r2SCAN predicts that the (21-30) surface of Nd2Mn3Cu9As7 [P-6] has a surface formation energy of 0.97 J m⁻².
DD-r2SCANH gives PrYO3 [Pnma] (remark: 4f levels left out) a calculated bandgap energy of 7.32 eV.
r2SCAN gives orthorhombic FeB2 [Pnma] a mass density of 6.06 g/cm3, an energy above the convex hull of competing phases of 40 meV per atom and an E_coh of 5.82 eV per atom.
r2SCAN predicts that the (112) surface of Ti3Ru [Immm] has an E_vac − EF of 4.38 eV.
r2SCAN gives perovskite BaUS3 a magnetic moment per atom of 0.40 μB/atom.
r2SCAN predicts that Pd3Cu5 [Cmmm] has a mass density of 10.28 g/cm3, an energy above the convex hull of competing phases of 10 meV per atom, an E_coh of 4.08 eV per atom and a density of states at the Fermi level of 0.33 per eV per atom.
rev-vdW-DF2 predicts that monoclinic SiICl2 [C2/m] has a calculated bandgap energy of 3.30 eV.
AFQMC on cohesion (with the RPA's size correction) predicts that rhombohedral MgGa2Te2S2 [R-3m] has a cohesive energy from auxiliary-field quantum Monte Carlo of 3.512 eV per atom and a proportion of the cohesion energy arising from correlation effects of 40 %.
r2SCAN predicts that the (103) surface of triclinic Cr6O11 [P-1] has an E_vac − EF of 5.71 eV.
r2SCAN predicts that Fe2CoAl [F-43m] has a rigidity modulus of 63 GPa and a Young's modulus of 168 GPa.
r2SCAN predicts that pyrite-type ZnSe2 [Pa-3] has a volume per atom of 20.9 Å³ per atom.
r2SCAN gives trigonal BaSn2 [P-3m1] a magnetic moment per atom of 0.00 μB/atom.
r2SCAN gives orthorhombic CaMgPd [Pnma] a rigidity modulus of 23.1 GPa and a Young's modulus of 61 GPa.
r2SCAN predicts that Hf6N5 [C2/m] has a magnetic moment per atom of 0.00 μB/atom.
r2SCAN gives cubic Na3LaO3 [Pm-3m] a magnetic moment per atom of 0.00 μB/atom.
r2SCAN predicts that antiperovskite Mn3ZnN [Pm-3m] has a bulk elastic modulus of 132 GPa.
r2SCAN predicts that cubic TiV3 [Fm-3m] has a maximum on-site magnetic moment of 1.71 Bohr magnetons, a magnetization of 0.17 T and a magnitude of the spin polarization at the Fermi level of 3 %.
r2SCAN+rVV10 gives 2H-MoSe2 a rigidity modulus of 27 GPa and a Young's modulus of 68 GPa.
PBEsol predicts that Hf5Ga3 [I4/mcm] has a formation enthalpy of -0.42 eV per atom. Experimentally, Hf5Ga3 (P63/mcm) has a formation enthalpy of -360 kJ/mol (give or take 0.022, by direct synthesis calorimetry).
r2SCAN+U predicts that cubic Li2Ni3F8 [P4332] has a formation enthalpy of -2.54 eV per atom.
r2SCAN+rVV10 predicts that Mg3ZnS4 [Pmn21] has a calculated bandgap energy of 3.74 eV.
r2SCAN predicts that trigonal Ti3MoGa2 [P-3m1] has a calculated bandgap energy of 0.00 eV.
r2SCAN gives hexagonal Ti7Ni3 [P63mc] a bulk elastic modulus of 127 GPa.
r2SCAN gives orthorhombic ScPtGa [Pnma] a magnetic moment per atom of 0.00 μB/atom.